Computed values

Crystal & Symmetry & Case & Theory & Remark & Result & experimental value \\
\hline
Mg-Pd-Ga compound MgPd$_{2}$Ga & No. 225 & neutral antisite Pd on the Mg sublattice, 32-atom cell, μ$_{i}$ = μ$_{i}$(pure element) & PET-OMAD-S (machine-learned potential) & - & defect formation energy 0.77 eV & - \\
In3Se & R-3m & (10-10) surface, 5.7 Å film & r2SCAN+D3(BJ) & doubtful: it includes the strain energy of another functional's geometry & surface energy 0.54 J/m² & - \\
KTaS5 & P21/c & neutral S vacancy (site 5 of 10), 56-atom cell & r²SCAN & - & theoretical widest gap near the Fermi level 1.415 eV; theoretical gap between filled and empty levels 1.415 eV & - \\
LuVO4 & C2/c & Re substituting for Lu, 1 in 4 & HSE & doubtful: two programs disagree under PBEsol & largest spin moment on one atom 1.729 μB & - \\
Pb$_{2}$CdS$_{3}$ (lead cadmium sulfide) & No. 164 & Te substituting for S (next to 3 Cd and 3 Pb), substitution level 1/27 & AM05 & doubtful: it includes the strain energy of another functional's geometry & substitution energy 0.59 eV & - \\
Nb$_{3}$N (niobium nitride) & No. 62 & Hf substituting for Nb (14-fold site), substitution level 1/24 & HSE & - & density of states within about 0.4 eV of the Fermi level 0.370 states/eV per atom & - \\
Ta$_{3}$NbC$_{2}$N$_{2}$ & No. 187 & neutral Nb-site vacancy, 32-atom cell, μ$_{i}$ = μ$_{i}$(pure element) & r2SCAN+SOC & doubtful: it includes the strain energy of another functional's geometry & defect formation energy 4.42 eV & - \\
chalcopyrite cadmium germanium diphosphide & No. 122 & Sn substituting for P, substitution level 1/16 & PBEsol+D3 & - & theoretical widest gap near the Fermi level 0.302 eV; theoretical gap between filled and empty levels 0.000 eV & undoped CdGeP2 (I-42d): band gap 1.72 eV \\
Al$_{4}$Si$_{4}$Te$_{3}$Se & No. 6 & - & r2SCAN+rVV10 & - & volume 26.3 Å³ per atom & - \\
YInO3 & Pnma & (100) surface, 8.7 Å film & r²SCAN & - & surface energy 1.42 J/m² & - \\
Ba2NiSbO6 & Fm-3m & - & GGA-PBEsol & - & bulk modulus 152 GPa & - \\
Ir-Al compound Ir$_{5}$Al & No. 65 & Pt substituting for Ir (site 1 of 3), substitution level 1/30 & optB88-vdW & - & density of states within about 0.4 eV of the Fermi level 0.872 states/eV per atom & - \\
TlCdSb (thallium cadmium antimonide) & No. 62 & (010) surface, 4.9 Å thick film & rMS-RPBEl & - & electron affinity 3.30 eV & - \\
Pb$_{4}$SnS$_{3}$Se$_{2}$ & No. 44 & Ag substituting for Pb (site 4 of 4), substitution level 1/12 & HSE & - & substitution energy 1.31 eV & - \\
Rb2CdFCl3 & Immm & - & r2SCAN+D3(BJ)-ATM & - & hole mass (harmonic mean over directions) 1.134 m_e & - \\
Li$_{2}$CuRhO$_{4}$ (lithium copper rhodium oxide) & No. 10 & - & r²SCAN & - & density of states within about 0.4 eV of the Fermi level 0.342 states/eV per atom; spin polarisation near the Fermi level -9.10 %; largest spin moment on one atom 0.435 μB & - \\
Sr-Cu-Ga compound Sr$_{2}$CuGa & No. 160 & (11-20) surface, 6.5 Å thick film & WC & - & work function 1.99 eV & - \\
Hf-Cr compound HfCr$_{3}$ & No. 12 & Ti substituting for Hf (16-fold site), substitution level 1/9 & GGA-PBEsol & - & substitution energy 0.04 eV & - \\
Hf$_{2}$Ta$_{2}$SSe$_{7}$ & No. 156 & Nb substituting for Ta (next to 3 S and 3 Se), substitution level 1/6 & rev-vdW-DF2 & doubtful: it includes the strain energy of another functional's geometry & substitution energy -0.03 eV & - \\
HfNbWC$_{3}$ (hafnium niobium tungsten carbide) & No. 156 & (11-20) surface, 6.3 Å thick film & HSE & doubtful: it includes the strain energy of another functional's geometry & surface energy 3.17 J/m² & - \\
Ru3Ni & P-6m2 & (11-20) surface, 4.0 Å film & HSE & doubtful: it includes the strain energy of another functional's geometry & surface energy 3.12 J/m² & - \\
ordered PbTe$_{0.25}$Se$_{0.75}$ & No. 12 & - & GGA-PBEsol & - & density 8.262 g/cm³; mean distance to the nearest neighbour 3.083 Å; lattice constant a 14.78 Å; lattice constant b 8.547 Å; lattice constant c 10.59 Å; β of the conventional cell 134.2 ° & - \\
RuAsSe & No. 14 & - & BEEF-vdW & - & theoretical widest gap near the Fermi level 0.612 eV; theoretical gap between filled and empty levels 0.612 eV & - \\
NbRuN (niobium ruthenium nitride) & No. 129 & - & GGA-PBEsol & - & bulk modulus 307 GPa & - \\
Pb$_{2}$AsI & No. 160 & neutral antisite As on the Pb sublattice (3-fold site), supercell of 28 atoms & r²SCAN & - & mean outward shift of the defect site's first shell of neighbours -0.098 Å; largest shift of a host atom 0.121 Å & - \\
ordered W$_{0.25}$Mo$_{0.75}$ & No. 223 & neutral H in an interstitial position, 32-atom cell, W-rich growth conditions & r²SCAN & - & defect formation energy 0.27 eV & - \\
Li$_{2}$Nb$_{2}$Se$_{3}$S & No. 156 & - & MACE-MPA-0 (machine-learned potential) & - & elastic constant C44 37.20 GPa; Poisson's ratio (Hill average) 0.225; longitudinal speed of sound in a polycrystal 4.887 km/s; transverse speed of sound in a polycrystal 2.910 km/s; elastic Debye temperature 367.0 K & - \\
(11-20) MgPb$_{4}$S$_{2}$Se$_{3}$ surface & No. 160 & 6.2 Å thick film & HSE & doubtful: the cells may differ in a second way, such as a distortion that only some of them made, so their differences needn't come from the stated change & ionization potential 4.96 eV & - \\
tetragonal barium iron arsenide & - & - & MACE-MPA-0 (machine-learned potential) & - & volume 19.6 Å³ per atom & volume 20.43 Å³/atom (293 K, diffraction) \\
VTa$_{2}$NbC$_{4}$ (vanadium tantalum niobium carbide) & No. 119 & neutral C-site vacancy (next to 1 Nb, 3 Ta and 2 V), supercell of 32 atoms & r2SCAN+SOC & - & density of states within about 0.4 eV of the Fermi level 0.425 states/eV per atom & - \\
Ta-Co-Al compound TaCo$_{6}$Al & No. 187 & - & GGA-PBEsol & - & density of states within about 0.4 eV of the Fermi level 1.271 states/eV per atom; spin polarisation near the Fermi level -41.61 %; largest spin moment on one atom 1.028 μB & - \\
CdInGaGeN$_{4}$ & No. 82 & - & r²SCAN & - & mean electron mass 0.11 electron masses & - \\